PbSb2O6-type SrSb2O6 (P-31m): theory against experiment

Volume: expt.: 14.35 Å³/atom (294 K, diffraction) | calculated: r²SCAN 14.54 Å³/atom; BLYP+D4 14.7 Å³/atom; GGA-PBEsol 14.56 Å³/atom; r2SCAN+U 14.54 Å³/atom; MACE-MPA-0 (machine-learned potential) 15.04 Å³/atom; PET-OMat-S (machine-learned potential) 15.07 Å³/atom; PBE+D3(BJ) 15.01 Å³/atom; r2SCAN+rVV10 14.35 Å³/atom; DFT-LDA 14.41 Å³/atom; HSE 14.52 Å³/atom; GGA-PBE 15.07 Å³/atom; MS2 14.62 Å³/atom; r2SCANh 14.42 Å³/atom; LAK 14.64 Å³/atom
Lattice constant a: expt.: 5.272 Å (294 K, diffraction); 5.272 Å | calculated: GGA-PBEsol 5.304 Å; r²SCAN 5.292 Å; GGA-PBE 5.353 Å
Band gap: expt.: 5.0 eV (powder, optical) | calculated: HSEsol 4.63 eV; HSE 4.83 eV; mBJ 4.79 eV; PBE0@PBE 5.46 eV; PBEsol+D3(BJ) 2.63 eV; DD-r2SCANH with spin-orbit coupling 6.52 eV; HSE03 4.50 eV; r²SCAN 3.73 eV; GW (G₀W₀@r2SCAN) 5.68 eV; DFT-LDA 2.85 eV; HISS 5.81 eV; LAK 3.75 eV; RPBE 2.35 eV; GGA-PBE 2.78 eV